Computed values

Task: estimate the r2SCAN+U+rVV10 result for CoOF (Pmmn).
Answer: net magnetic moment μ 0.0 μB per atom

Task: estimate the r2SCAN+rVV10 result for the titanium copper antimonide TiCuSb (F-43m).
Answer: average volume per atom 19 Å³/atom

Q: What does r2SCAN give for Ba<sub>2</sub>Sm<sub>2</sub>Mn<sub>2</sub>Fe<sub>2</sub>O<sub>11</sub> (P-42m)?
A: The ρ<sub>calc</sub> is 6.71 g/cm³.

Q: What does r2SCAN+rVV10 give for Ag2MnSnTe4 (I-42m)?
A: The spin-spiral energy gain over the lowest collinear state is 0.2 meV per magnetic atom.

Task: estimate the r2SCAN+rVV10 result for CuZnCoFeS<sub>4</sub> (P-4m2).
Answer: maximum on-site magnetic moment 2.91 μB, magnetic polarization J 0.00 T, magnitude of the spin polarization at the Fermi level 0.00 % and energy gain of the FM state over the most stable alternative spin configuration -334 meV per magnetic atom

Experimentally, Sc2Te3 (Fddd) has a volume of 29.41 Å³/atom (298 K, diffraction).
Q: What does r2SCAN+rVV10 give for the scandium telluride Sc<sub>2</sub>Te<sub>3</sub> (C2/m)?
A: The average volume per atom is 30 Å³/atom.

Q: What does r2SCAN+rVV10 give for SrSn2 (R-3m)?
A: The shear modulus is 24 GPa and the Young modulus is 60 GPa.

Task: estimate the r2SCAN+U result for the nickel scandium oxide NiSc<sub>2</sub>O<sub>4</sub> (P-1) (remark: the magnetic order is undecided).
Answer: maximum on-site magnetic moment 1.68 μB, magnetic polarization J 0.30 T and energy gain of the FM state over the most stable alternative spin configuration 0.0 meV per magnetic atom

Q: What does HSE06 give for Cu<sub>5</sub>Ti<sub>6</sub>Ta<sub>6</sub>O<sub>29</sub>(OH) (P1)?
A: The computed E<sub>gap</sub> is 2.5 eV.

Q: What does r2SCAN give for the (011) face of manganese cobalt boride MnCo<sub>2</sub>B (Immm)?
A: The surface energy per unit area is 2.0 J/m^2.

Q: What does r2SCAN+rVV10 give for YMoSbO<sub>7</sub> (P2<sub>1</sub>/c)?
A: The ρ<sub>calc</sub> is 5.62 g/cm³, the E<sub>hull</sub> (compound itself excluded from the hull) is 29 meV/atom and the cohesive energy per atom is 5.74 eV/atom.

Q: What does r2SCAN give for the lead scandium osmium oxide Pb<sub>2</sub>ScOsO<sub>6</sub> (Ima2)?
A: The shear modulus is 59 GPa and the Young modulus is 148 GPa.

Task: estimate the r2SCAN result for the indium gallium germanide InGa<sub>2</sub>Ge<sub>3</sub> (Ama2).
Answer: E<sub>form</sub> 0.1 eV/atom

Q: What does r2SCAN give for the lanthanum magnesium nickel nitride LaMgNiN<sub>3</sub> (P2<sub>1</sub>/m)?
A: The ρ<sub>calc</sub> is 4.73 g/cm³, the E<sub>hull</sub> (compound itself excluded from the hull) is 156 meV/atom and the cohesive energy per atom is 4.74 eV/atom.

Task: estimate the r2SCAN result for the gold tin carbide Au<sub>7</sub>Sn<sub>2</sub>C (P4<sub>2</sub>/mmc).
Answer: average volume per atom 19 Å³/atom

Q: What does r2SCAN+rVV10 give for Y<sub>2</sub>TiO<sub>5</sub>(O<sub>2</sub>) (P2<sub>1</sub>/m) (remark: the magnetic order is undecided)?
A: The maximum on-site magnetic moment is 0.60 μB, the magnetic polarization J is 0.08 T and the energy gain of the FM state over the most stable alternative spin configuration is -4 meV per magnetic atom.